How well do first-principles methods describe C6H4Cl5NSTe2 (P-1)?

### Volume
| source | value | notes |
|---|---|---|
| r2SCAN+rVV10 | 17.55 Å³/atom | calculated |
| experiment | 18.16 Å³/atom | 296 K, diffraction |